Computed values

At the r2SCAN level, ScGaN2 [P4/mmm] shows an arithmetic mean of the Voigt and Reuss shear moduli of 149.9 GPa, a polycrystalline Young's modulus (Hill) of 364.4 GPa, an elastic stiffness constant C11 of 446.7 GPa, an elastic stiffness constant C12 of 59.70 GPa, an elastic stiffness constant C13 of 139.6 GPa and an elastic stiffness constant C33 of 353.8 GPa. At the PW91 level, MnAl₂B₆ [#12] (remark: doubtful: it includes the strain energy of another functional's geometry) shows an E_form of -0.13 eV per atom. At the GFN1-xTB (tight binding) level, Ag [Fm-3m] shows a V/N of 18.9 A^3/atom. Measurements on it find a volume of 17.05 Å³/atom (293 K, diffraction). At the PBE+D3(BJ) level, W₃VS₅Se₃ [#156] shows an E_form of -0.83 eV per atom. According to PBE, Y₃Al₂ [#136] (-1.2% uniaxial strain parallel to [001]) has a computed band gap of 0.00 eV. According to PET-OMat-S (machine-learned potential), α-aluminum(III) oxide has a V/N of 8.8 A^3/atom. Measurements on it find a volume of 8.48 Å³/atom (diffraction). At the PBE level, Li₂CdGeSe₄ [#121] shows a total (electronic + ionic) dielectric constant of 9.5. At the PBE level, ordered Si₀.₅Ge₀.₅ [#51] (-2% isotropic strain within the (100) plane) shows a V/N of 21.4 A^3/atom. According to PET-OMat-S (machine-learned potential), HfMoN₂ [#187] has a V/N of 12.6 A^3/atom. At the r2SCAN level, tetragonal lead(II) titanate (-1% isotropic strain within the (001) plane) shows a total (electronic + ionic) dielectric constant of 34.4. In experiments on unstrained PbTiO3 (tetragonal perovskite, P4mm), the static permittivity is 200 (298 K). At the PBE level, Cd₂BiNTe₆ [#157] shows an E_form of 0.18 eV per atom. According to AM05, CaF2 [Fm-3m] (+0.5% biaxial strain in the (111) plane) has an effective mass of electrons of 0.56 m_0. According to PBEsol, Li2SnCl6 [Fm-3m] has a V/N of 25.0 A^3/atom. According to SCAN, TiGe₂ (titanium digermanide) [#139] (remark: doubtful: it includes the strain energy of another functional's geometry) has a relative energy vs. the Fddd polymorph of 159.7 meV atom⁻¹. According to r2SCAN, InGaNSb [#26] (-2% uniaxial strain parallel to [001]) has an electronic density of states near the Fermi level (within about 0.2 eV) of 0.097 states/eV per atom, a strain energy of 3.386 meV atom⁻¹ and a stress along the uniaxial loading direction (positive for tension) of -2.484 GPa. According to rVV10, OsIrSe₄ [#10] (P = 3 GPa) has a cell parameter a of 5.170 Å, a lattice constant b of 3.658 Å, a c lattice constant of 6.438 Å, a ρ_calc of 9.524 g/cm^3, an average distance from each atom to its closest neighbor of 2.519 Å and a shortest Os–neighbor distance in the first coordination shell of 2.512 Å. According to SevenNet-l3i5 (machine-learned potential), BaCO₃ (barium carbonate) [#194] has a V/N of 15.1 A^3/atom. Measurements on BaCO3 (Pnma) find a volume of 15.23 Å³/atom (diffraction). According to GW (G0W0@PBE), ordered K₀.₅Li₀.₅AuS [#38] (-0.8% isotropic strain within the (001) plane) has a computed band gap of 2.85 eV. According to LDA, Ga5Al3N3As5 [P3m1] has an electronic density of states near the Fermi level (within about 0.4 eV) of 0.072 states/eV per atom. At the PBE level, LiFeMnO4 [Imma] shows a cell parameter a of 5.655 Å, a lattice constant b of 5.725 Å, a c lattice constant of 8.618 Å, a ρ_calc of 4.326 g/cm^3 and an average distance from each atom to its closest neighbor of 1.919 Å. At the r2SCAN level, WC-type NbN [P-6m2] (-0.5% uniaxial strain along [0001]) shows a lowest optical-branch frequency at the BZ center (negative for an imaginary mode) of 523.6 cm⁻¹. At the PBEsol level, CrN (chromium(III) nitride) [#139] shows a cell parameter a of 2.883 Å, a c lattice constant of 4.058 Å, a ρ_calc of 6.500 g/cm^3 and an average distance from each atom to its closest neighbor of 2.029 Å. Experimentally, CrN (cubic, Fm-3m) has a density of 6.14 g/cm³ (theoretical). According to PBE, rock-salt VC [Fm-3m] has an E_form of -0.46 eV per atom. Experiment gives VC (Fm-3m) a formation enthalpy of -24.1 kcal/mol (cubic face-centered). According to PBEsol, InAlO₃ [#160] (-3% biaxial strain in (112̄0), no Poisson relaxation) (remark: doubtful) has a directional harmonic mean hole mass ⟨1/mh*⟩⁻¹ of 1.556 m_0.